First-principles data

* full-Heusler GdPd₂Bi: DFT (r2SCAN) volume 20.8 Å³ per atom
* NaFeSe2 in C2/c: r2SCAN+rVV10 largest atomic moment 3.35 μB, magnetisation 0.00 T
* K₂FeIO₆ in R3̄m, #166: hybrid DFT (HSE06) theoretical band gap 2.92 eV
* RbLaF₄ in I4₁/amd, #141: DFT (PBEsol) formation energy -3.69 eV per atom
* Mn2ZnP2 in P-4m2: DFT (r2SCAN) net magnetic moment 0.00 μB per atom
* Mn₂Cu₂BeP₂ in Cmcm, #63: r2SCAN+rVV10 largest atomic moment 3.55 μB, magnetisation 0.00 T, size of the spin polarisation at Fermi level 0.0 %, lead of parallel spins over the best other order -138 meV per magnetic atom
* Sc₂SnF₈ in Cmcm, #63: r2SCAN+rVV10 bulk modulus 84 GPa
* Cs₂As₃ in Fmmm, #69: r2SCAN+rVV10 shear modulus 5 GPa, Young's modulus 15 GPa
* LiSr₂Rh in Fm3̄m, #225: DFT (r2SCAN) volume 26.9 Å³ per atom
* palladium(II) chloride in Cmcm, #63: r2SCAN+rVV10 density 4.28 g/cm³, cohesive energy 3.03 eV/atom [expt.: PdCl2 (phase not stated): cohesive energy = 2.83 eV per atom (heats of formation); PdCl2 (rhombic, Pnnm): density = 4 g/cm³]
* LiYSe2 in R-3m: DFT (r2SCAN) energy to give off solid Se 3.37 eV per atom, mass that the first step gives off as Se 15.6 %
* Rb3K5O4 in Cm: DFT (r2SCAN) volume 23.1 Å³ per atom
* Cs₂Cu₂TiSe₄ in P4₂/mcm, #132: DFT (r2SCAN) theoretical least direct gap 1.88 eV
* MnAlCrO4 in Imma: r2SCAN+U theoretical least direct gap 3.20 eV
* CaMn₂Bi₂ in P2₁/m, #11: DFT (r2SCAN) formation energy -0.39 eV per atom
* Hf₂BCl₂ in P3̄m1, #164: HSE06+D3 volume 18.0 Å³ per atom
* MnFeAlO₄ in Imma, #74: r2SCAN+U formation energy -2.32 eV per atom
* EuCr2Os4Si2 in I4/mmm: DFT (r2SCAN) net magnetic moment 0.49 μB per atom
* diphosphorus tetrachloride in P1̄, #2: r2SCAN+D4 lattice energy 58.1 kJ/mol
* K2OsBr6 in I4/mmm: r2SCAN+rVV10 largest atomic moment 1.23 μB, magnetisation 0.00 T
* Ti₃Pd₃Si₂P in P6̄2m, #189: DFT (r2SCAN) net magnetic moment 0.00 μB per atom
* Mn₂O(SO₄) in C2/m, #12, double counting: following, kelvin: 600: PBEsol+DMFT at 600 K, paramagnetic gap of the paramagnet by DMFT 4.3 eV, paramagnet's largest lasting local moment along one axis by DMFT 4.8 μB, largest instantaneous local moment along one axis by DMFT 4.87 μB
* pyrite-type nickel diselenide in Pa3̄, #205: DFT (r2SCAN) volume 18.2 Å³ per atom [expt.: volume = 17.65 Å³/atom (diffraction)]
* FeAlO₃ in R32, #155: r2SCAN+U largest atomic moment 3.92 μB, magnetisation 0.00 T, lead of parallel spins over the best other order -107 meV per magnetic atom [expt.: FeAlO3 (orthorhombic, Pna21): saturation moment per atom = 0.08 μB (powder, approximate, spontaneous magnetization per Fe)]
* LiAuCl₂ in R3̄m, #166: PBEsol, on the structure from HSE06+D3 electronic permittivity in PBEsol 4.33
* Pt₂CuCd in P4/mmm, #123: DFT (r2SCAN) centre of the filled Cu d states -2.25 eV
* Al₂Te₅ in I4/m, #87: r2SCAN+rVV10 density 5.16 g/cm³, energy above competing phases -9 meV/atom, cohesive energy 3.24 eV/atom
* AuInCl4 in P21/c: hybrid DFT (HSE06) theoretical least direct gap 3.07 eV
* VRuGe in F4̄3m, #216: DFT (PBEsol) (remark: the magnetic order is undecided) largest atomic moment 0.22 μB, magnetisation 0.08 T, size of the spin polarisation at Fermi level 25 %, lead of parallel spins over the best other order 1 meV per magnetic atom
* cobalt(II) oxide in C2/m, #12: r2SCAN+U+rVV10 largest atomic moment 2.50 μB, magnetisation 0.00 T, lead of parallel spins over the best other order -76.1 meV per magnetic atom [expt.: CoO (NaCl type, Fm-3m): ordered moment = 3.8 μB (for Co, extrapolated to 0 K)]
* cubic perovskite rubidium calcium fluoride: hybrid DFT (HSE06) net magnetic moment 0.00 μB per atom
* MgMn₄Ni₄Pt in R3̄m, #166: DFT (r2SCAN) theoretical band gap 0.00 eV